| compound | space group | case | functional | remark | result | observed |
|---|---|---|---|---|---|---|
| Li2Ag8Pb5Mg5S20 | #82 | (121) surface | r2SCAN+rVV10 | - | surface energy 0.57 J/m² | - |
| Pb2YSbO6 | #13 | - | DFT-r2SCAN | - | formation energy -2.06 eV per atom | - |
| Rb2BeGeTe2Se2 | C2/c | - | r2SCAN+rVV10 | - | shear modulus 7 GPa; Young's modulus 18 GPa | - |
| ZrIrPt2 | #123 | - | DFT-r2SCAN | - | formation energy -0.98 eV per atom | - |
| Ba7Pt5 | C2/m | - | DFT-r2SCAN | - | bulk modulus 32 GPa | - |
| gamma-SrRh2As2 | - | (103) surface | DFT-r2SCAN | - | surface energy 0.68 J/m² | - |
| SnSeS | #160 | - | vdW-DF-cx | - | barrier to sliding 2.52 meV/Å²; barrier to sliding, at the harder gap if there are two 2.52 meV/Å² | - |
| Mn3Ni12Au | P4/mmm | - | DFT-r2SCAN | - | formation energy -0.11 eV per atom | - |
| BaZrGe3O9 | #188 | - | DFT-r2SCAN | - | formation energy -2.47 eV per atom | - |
| Pt15TcS16 | #12 | - | DFT-r2SCAN | the magnetic order is undecided | net magnetic moment 0.09 μB per atom | - |
| NaNbTe2 | #194 | - | r2SCAN+rVV10 | - | density 6.15 g/cm³; energy above competing phases 4 meV/atom; cohesive energy 3.99 eV/atom | - |
| Zr7Mo5C12 | #189 | - | DFT-r2SCAN | - | formation energy -0.61 eV per atom | - |
| AuAlO2 | R-3m | (01-12) surface | DFT-r2SCAN | - | surface energy 1.01 J/m² | - |
| TmRh2Ge2 | #139 | (105) surface | DFT-r2SCAN | - | work function 4.10 eV | - |
| MgBe2S3 | #9 | (010) surface | DFT-r2SCAN | - | surface energy 0.65 J/m² | - |
| AcO | #166 | (01-12) surface | r2SCAN+rVV10 | - | surface energy 0.79 J/m² | - |
| GdAg7GaV7F48 | #8 | - | DFT-HSE06 | - | theoretical least direct gap 1.74 eV | - |
| Zr3SiC2 | P63/mmc | (10-10) surface | DFT-r2SCAN | - | work function 3.20 eV | - |
| CsBa2La4Al3Ti2Ta2O22 | #63 | - | DFT-r2SCAN | - | elongation of the equilibrium shape 1.02; flatness of the equilibrium shape 3.65; share of the equilibrium shape on its main form of face 65 %; mean surface energy of the equilibrium shape 0.65 J/m²; formation energy of a 5 nm particle -3.338 eV per atom; sphericity of the equilibrium shape 0.68 | - |
| Lu2Rh2O7 | Fd-3m | - | DFT-r2SCAN | - | volume 11.4 Å³ per atom | - |
| KBi2 | #11 | - | r2SCAN+rVV10, from the elastic constants | - | longitudinal sound speed of a polycrystal 2.01 km/s; shear sound speed of a polycrystal 1.00 km/s; Debye temperature from the elastic constants 98 K | KBi2 (Fd-3m): Debye temperature 123.4 K (single crystal, calorimetric, low-temperature specific heat) |
| Mg3Sn3O6N2 | #166 | - | DFT-HSE06 | - | theoretical band gap 3.51 eV | - |
| Sc4Co7Ge | #164 | - | DFT-r2SCAN | - | largest atomic moment 1.71 μB; magnetisation 0.62 T; size of the spin polarisation at Fermi level 49 %; lead of parallel spins over the best other order 10 meV per magnetic atom | - |
| Pr2PdSnO7 | #74 | V_O⁰ defect, O-rich | DFT-PBEsol | - | formation energy 2.27 eV | - |